DFT results

crystal, symmetry, method, remark, result, observed
tetragonal Sr2InGa2, "P4/mbm, #127", r²SCAN, -, calculated band gap 0.0 eV, -
C6H10N6O4, P-1, r2SCAN+rVV10, -, nearest neighbours (H–N) 1.01 Å; nearest neighbours (H–O) 1.05 Å; nearest neighbours (C–H) 1.09 Å; nearest neighbours (C–O) 1.22 Å; nearest neighbours (C–N) 1.32 Å, -
tetragonal SrCaGe2N4, "I-4, #82", r²SCAN, -, bulk modulus 123 GPa, -
RbTcI6, C2/m, r2SCAN+rVV10, -, "sizes of spin moments (with spin-orbit coupling, Tc) 2.20 μB; net spin moment (with spin-orbit coupling) 2.93 μB per formula unit", -
rhombohedral Ba3GdLuS6, "R-3c, #167", r2SCAN+rVV10 shifted to the HSE06 gap, -, onset of direct absorption at 1 per μm 3.09 eV; calculated onset above band gap 0.07 eV; onset of direct absorption at 10 per μm 3.44 eV; direct absorption at 589 nm 0.00 per μm; efficiency of an ideal solar cell 0.5 μm thick by direct absorption 3.5 %, -
Rb2TeI6, Fm-3m, r2SCAN+rVV10, -, field gradient Vzz (Rb) 0.00 ×10²¹ V/m²; field gradient Vzz (Te) 0.00 ×10²¹ V/m²; field gradient Vzz (I) 59.5 ×10²¹ V/m²; field gradient's asymmetry (I) 0.00; quadrupole coupling size (I) 989 MHz; highest NQR line (I) 297 MHz, -
orthorhombic Ba3AlF9, "Pnma, #62", r²SCAN, -, bulk over shear modulus 2.58; longitudinal sound speed 4.12 km/s; transverse sound speed 2.08 km/s; mean sound speed 2.34 km/s; Debye temperature 276 K; minimum lattice thermal conductivity 0.73 W/(m K), -
monoclinic Ca8CuZn2, "C2/m, #12", r²SCAN, -, mean Bader charge (Ca) 1.11 e; mean Bader charge (Cu) -3.07 e; mean Bader charge (Zn) -2.92 e, -
K3CrF6, Fm-3m, r2SCAN+U, -, nearest neighbours (Cr–F) 1.91 Å; nearest neighbours (K–F) 2.46 Å, -
monoclinic Mg2NiZn2, "C2/c, #15", r²SCAN, -, field gradient Vzz (Mg) 0.54 ×10²¹ V/m²; field gradient's asymmetry (Mg) 0.56; quadrupole coupling size (Mg) 2.60 MHz; highest NQR line (Mg) 0.739 MHz; field gradient Vzz (Ni) 0.96 ×10²¹ V/m²; field gradient's asymmetry (Ni) 0.75, -
hexagonal Cu10Si3, "P63/m, #176", r²SCAN, -, states at the Fermi level 0.20 per eV per atom, -
Pt2Sb, Cmc21, r²SCAN, "metallic, and in good metals electrons carry most of the heat", bulk over shear modulus 3.46; longitudinal sound speed 3.91 km/s; transverse sound speed 1.78 km/s; mean sound speed 2.01 km/s; Debye temperature 227 K; minimum lattice thermal conductivity 0.60 W/(m K), -
HfCu4Ag, F-43m, r²SCAN, -, wavelength (dip in reflectance) 490 nm; reflectance (dip in reflectance) 52 %, -
tetragonal Nb5B2P, "I4/mcm, #140", r²SCAN, -, colour CIELAB (L*) 77; colour CIELAB (a*) 1; colour CIELAB (b*) 2; colour CIELAB (C*) 3, -
cubic Re3Fe2, "P4132, #213", r²SCAN, -, magnetisation 0.67 T; spin polarisation at Fermi level -16 %, -
trigonal Ba3In2SnBi6, "P-3m1, #164", r2SCAN+rVV10, -, unscreened plasma energy of free electrons 4.08 eV; least unscreened plasma energy over polarisations 2.24 eV; lowest plasmon 10.55 eV; plasmonic quality −ε1/ε2 at 633 nm 0.31; sunlight absorbed by an opaque piece 38 %; daylight through a 10 nm film 25 %, -
Sr2YBiO6, Fm-3m, r²SCAN, -, mean Bader charge (Sr) 1.66 e; mean Bader charge (Y) 2.21 e; mean Bader charge (Bi) 2.67 e; mean Bader charge (O) -1.37 e, -
monoclinic Ca2Pt2Si, "C2/c, #15", r²SCAN, -, states at the Fermi level per eV per atom of its element (Ca 3d) 0.30; states at the Fermi level per eV per atom of its element (Pt 5d) 0.20; states at the Fermi level per eV per atom of its element (Si 3p) 0.55, -
monoclinic RbSrHgBr5, "C2/c, #15", r2SCAN+rVV10, -, quadrupole coupling size (Sr) 40.7 MHz; highest NQR line (Sr) 6.79 MHz, -
cubic Hf6PtBi, "Pm-3, #200", r²SCAN, -, calculated band gap 0.0 eV, -
orthorhombic Er5Ni3Al3Ge4, "Pmmn, #59", r²SCAN, -, volume 18 Å³/atom, "volume = 18.06 Å³/atom (295 K, diffraction)"
tetragonal Au2Al2Bi, "I4/mmm, #139", r²SCAN, -, mean Bader basin volume (Au) 29.6 Å³; mean Bader basin volume (Al) 7.6 Å³; mean Bader basin volume (Bi) 26.0 Å³, -
triclinic C12H18Dy2N2NiO20, "P-1, #2", r2SCAN+U+rVV10, -, "electrons per atom (filled shells, Ni 3d) 8.2; band centre from the valence band top (filled shells, Ni 3d) -2.44 eV; electrons per atom (filled shells, C 2p) 2.1; band centre from the valence band top (filled shells, C 2p) -6.07 eV; electrons per atom (filled shells, O 2p) 4.7; band centre from the valence band top (filled shells, O 2p) -3.91 eV", -
LiSn2SbTe4, P2/m, r2SCAN+rVV10, -, states at the Fermi level per eV per atom of its element (Sn 5s) 0.035; states at the Fermi level per eV per atom of its element (Sn 5p) 0.091; states at the Fermi level per eV per atom of its element (Sb 5s) 0.002; states at the Fermi level per eV per atom of its element (Sb 5p) 0.21; states at the Fermi level per eV per atom of its element (Te 5s) 0.009; states at the Fermi level per eV per atom of its element (Te 5p) 0.057, -